Computed values

Calculations on Zr3Nb2Cr3N8 in Pm with DFT-r2SCAN yield a magnetic moment per atom of 0.43 μB/atom. With DFT-r2SCAN, we obtain for SbFeSe3 in R3c a magnetic moment per atom of 0.00 μB/atom. With DFT-PBEsol, we obtain for CaCoO2 in P4/mmm (-2% uniaxial strain along [100]) a magnetic moment per atom of 0.47 μB/atom. With DFT-PBE, we obtain for Zr3V2GaSn3 in P63/mcm a magnetic moment per atom of 0.00 μB/atom. With DFT-PBE, we obtain for Co2IrNiAs2 in P-62m (-2% biaxial strain in the (0001) plane) a magnetic moment per atom of 0.18 μB/atom. Calculations on KVO2 in P4/mmm with DFT-PBE yield a magnetic moment per atom of 0.50 μB/atom. With DFT-PBEsol, we obtain for D019 Fe3Sn in P63/mmc (FM) a magnetic moment per atom of 1.73 μB/atom. Experimentally, Fe3Sn (P63/mmc) has a net moment of 1.7 μB/atom (at 2 K, by SQUID magnetometry, on a single crystal). With DFT-PBEsol, we obtain for TiVO4 in I-4m2 (+3.6% uniaxial strain along [001], other dimensions held) a magnetic moment per atom of 0.17 μB/atom. Calculations on SrMnBi2 in P4/nmm with DFT-PBEsol yield a magnetic moment per atom of 0.00 μB/atom. With PBE+U, we obtain for BaMnWSnO6 in F-43m a magnetic moment per atom of 0.50 μB/atom. Calculations on GdInN2 in R-3m with WC yield a magnetic moment per atom of 1.75 μB/atom. With DFT-PBE, we obtain for MgCo7O8 in P3m1 (remark: not the ground state) a magnetic moment per atom of 1.30 μB/atom. Calculations on MnNiZn2 in P4/mmm with r2SCAN+rVV10 yield a magnetic moment per atom of 0.78 μB/atom. Calculations on H3Cu2O3I in R-3m with rSCAN yield a magnetic moment per atom of 0.22 μB/atom. With DFT-r2SCAN, we obtain for Mn6AuGaC2 in P4/mmm a magnetic moment per atom of 1.85 μB/atom. With LDA (VWN), we obtain for La2RuAlO6 in R-3 (-1.5% uniaxial strain along [0001], other dimensions held) a magnetic moment per atom of 0.09 μB/atom. Calculations on Mo3CrN4 in C2/m (at a pressure of 15 GPa) with DFT (LDA) yield a magnetic moment per atom of 0.00 μB/atom. Calculations on wolframite-type iron tungstate (+1.5% [100]/[010] shear strain) with DFT-PBEsol yield a magnetic moment per atom of 0.67 μB/atom. Calculations on MoSeO4 in P2/m (at a pressure of 7.5 GPa) with DFT-r2SCAN yield a magnetic moment per atom of 0.00 μB/atom. Calculations on MnCoNi6 in P4/mmm (+0.8% equibiaxial strain in (001)) with DFT-PBE yield a magnetic moment per atom of 1.10 μB/atom. Calculations on LaTiAl2O6 in I-42m (at a pressure of 1.5 GPa) with optB86b-vdW+U yield a magnetic moment per atom of 0.10 μB/atom. With HSE03, we obtain for TiV3O8 in C2/m (+0.75% [100]/[010] shear strain) a magnetic moment per atom of 0.25 μB/atom. Calculations on a sheet of NiClBr with DFT-PBE yield a magnetic moment per atom of 0.67 μB/atom. With RPBE, we obtain for corundum vanadium sesquioxide a magnetic moment per atom of 0.45 μB/atom. With DFT-PBEsol, we obtain for Mn5Se8 in C2/m a magnetic moment per atom of 0.18 μB/atom. With DFT (LDA), we obtain for CsCl-type GdZn a magnetic moment per atom of 3.65 μB/atom. As measured, it has a net moment of 3.68 μB/atom (at 5 K, from magnetisation curves, on a polycrystal). Calculations on La2AuCoSb4 in P-4m2 with WC yield a magnetic moment per atom of 0.22 μB/atom. Calculations on MoVP2I2 in P-6m2 (at a pressure of 1 GPa) with DFT (LDA) (remark: doubtful) yield a magnetic moment per atom of 0.28 μB/atom. Calculations on TiCo in Pm-3m (+1.5% equibiaxial strain in (001)) with DFT-r2SCAN (remark: doubtful) yield a magnetic moment per atom of 0.44 μB/atom. With AM05+U, we obtain for EuBi3 in P4/mmm a magnetic moment per atom of 0.00 μB/atom. Calculations on Zr9Re4Ni in P63/mmc with DFT-PBE yield a magnetic moment per atom of 0.00 μB/atom. With LAK, we obtain for HfV3O8 in P2/m a magnetic moment per atom of 0.25 μB/atom.